DFT results

Crystal, Space group, System, Method, Remark, Result, experiment
IrNiSi₂, "Pmm2, No. 25", "Ni_Si (q = 0) center (next to 2 Ir, 4 Ni and 6 Si), 32 atoms per supercell", DFT (PBE), -, density of states within about 0.4 eV of the Fermi energy 0.392 states/eV per atom, -
rocksalt MgO(110), -, 6.0 Å thick, r²SCAN+D4, -, "computed direct gap Eg,dir 2.574 eV", "bulk MgO (rock-salt, Fm-3m): band gap 8.0 eV (approximate value)"
cubic Laves phase HfFe₂, -, "Mo_Fe center, sublattice concentration 1/16", DFT (PBE), -, unit-cell parameter a 7.032 angstrom; mean distance between the dopant and its 6 nearest neighbours 2.519 angstrom; lattice volume change on a per-atom basis 1.644 %, -
ordered HgSe₀.₈Te₀.₂(100), "I-4m2, No. 119", 8.8 Å thick, PBEsol+D3, -, E_vac − E_CBM 4.57 eV, -
TiVSi4, Amm2, "(010) surface, 3.5 Å film", rVV10, doubtful: it includes the strain energy of another functional's geometry, E_surf 2.05 J/m^2, -
ordered Hf₀.₂₅Zr₀.₇₅O₂, "I-42m, No. 121", "Zrᵢ (q = 0) center, 24-atom supercell, referenced to the pure elements", PW91, doubtful: it includes the strain energy of another functional's geometry, defect formation enthalpy ΔHf 3.66 eV, -
AsPV₂O₈, "Amm2, No. 38", -, LDA+U, -, maximum site-projected spin moment 1.889 Bohr magnetons, -
SnPtS4, P2/m, "sheet, 3 layers", PET-OMat-S+D3(BJ) (machine-learned potential), -, energy of cleavage 0.45 J/m^2, -
W₅MoN₆, "Pmm2, No. 25", "v_W (q = 0) center (site 3 of 3), 24-atom supercell, referenced to the pure elements", DFT (PBE), -, defect formation enthalpy ΔHf -1.86 eV, -
Y₂C₂IBr, -, "Cl_Br center in a sheet, sublattice concentration 1/4", vdW-DF2, -, density of states within about 0.4 eV of the Fermi energy 0.258 states/eV per atom, -
beta-ZrNCl, -, "v_N (q = 0) center, 24 atoms per supercell", PBE+D3(BJ), -, average nearest-neighbor outward relaxation at the defect site 0.024 angstrom; largest displacement of a host atom 0.107 angstrom, -
YScInN₃, "I4mm, No. 107", -, r2SCAN meta-GGA, -, unit-cell parameter a 3.329 angstrom; c 14.05 angstrom; ρ 6.199 g/cm3; average nearest-neighbour interatomic distance 2.268 angstrom; shortest interatomic contact 2.248 angstrom, -
WHfS2Te2, P3m1, "Bi substituting for Te (next to 3 W), 1 in 8", r2SCAN meta-GGA, doubtful: it includes the strain energy of another functional's geometry, substitution energy E_sub 1.19 eV, -
RuAl, P213, -, DFT-LDA, -, ΔHf -0.45 eV atom⁻¹, "RuAl (Pm-3m): formation enthalpy -109 kJ/mol, or -0.5649 eV/atom (calorimetry)"
HfTi₅N₆(100), "C2/m, No. 12", 9.0 Å thick, MACE-MPA-0 (machine-learned potential), -, E_surf 2.51 J/m^2, -
BaSe2, C2/c, "(010) surface, 7.2 Å film", r²SCAN+D3(BJ), -, E_surf 0.72 J/m^2, -
WTe₂, -, nanosheet, RPBE, -, ionization potential (IP) 4.57 eV, -
La₄ScAlLu₂O₁₂, "Cm, No. 8", -, DFT (PBEsol), -, computed band gap 3.45 eV, -
O1-CoO₂, "P-3m1, No. 164", "nanosheet, 3L", optB88-vdW, -, vacuum work function 8.10 eV, -
Bi₂Sb₂Se₃TeS₂, "Pm, No. 6", -, MACE-MPA-0+D3(BJ) (machine-learned potential), -, V/N 27.6 Å3/atom, -
hexagonal Gd₂O₃(0001), -, 17.5 Å thick, DFT (PBEsol), -, ionization potential (IP) 5.82 eV, -
InGaAlAs3, P63mc, "(10-10) surface, 7.1 Å film", HSE06@PBE, -, ionization potential (IP) 5.27 eV, -
orthorhombic tridymite (SiO₂), "C222₁, No. 20", "(110) slab, 13.1 Å thick", DFT (PBEsol), -, average nearest-neighbour interatomic distance 1.605 angstrom; extent of the slab's atomic coordinates along the surface normal 10.79 angstrom; shortest interatomic contact 1.544 angstrom, -
MgCdSSe, "P3m1, No. 156", -, revPBE, -, computed band gap 1.88 eV, -
TaNb3Mo2, P-3m1, "(11-20) surface, 6.8 Å film", DFT (PBEsol), -, density of states within about 0.2 eV of the Fermi energy 1.043 states/eV per atom, -
Al₂InNP₂, "Pm, No. 6", -, MACE-MPA-0 (machine-learned potential), -, isotropic aggregate VP 6.218 km/s; transverse sound velocity vt of the polycrystalline aggregate 3.198 km/s; Debye temperature from elastic constants 404.0 K, -
ordered GaP₀.₈As₀.₂(010), "Cm, No. 8", 5.8 Å thick, DFT (PBEsol), -, average nearest-neighbour interatomic distance 2.347 angstrom; extent of the slab's atomic coordinates along the surface normal 4.485 angstrom; shortest interatomic contact 2.320 angstrom, -
ordered Mg₀.₅Zn₀.₅O, "C2/m, No. 12", -, SevenNet-0 (machine-learned potential), -, V/N 9.9 Å3/atom, -
wurtzite LiCl, -, "Te_Cl center, sublattice concentration 1/24", WC, -, net magnetic moment of the simulation cell (spin only) 1 Bohr magnetons; maximum site-projected spin moment 0.722 Bohr magnetons, -
MgCd₂ZnTe₄(010), "Cm, No. 8", 4.6 Å thick, PBE0@PBE, -, ionization potential (IP) 6.41 eV, -
La2Al2I, P63/mmc, "(11-20) surface, 8.7 Å film", revPBE, doubtful: it includes the strain energy of another functional's geometry, E_surf 0.82 J/m^2, -
Hf₂ZrCN(11-20), "R3m, No. 160", 9.7 Å thick, r2SCAN meta-GGA, -, average nearest-neighbour interatomic distance 2.152 angstrom; extent of the slab's atomic coordinates along the surface normal 8.097 angstrom; shortest interatomic contact 2.013 angstrom, -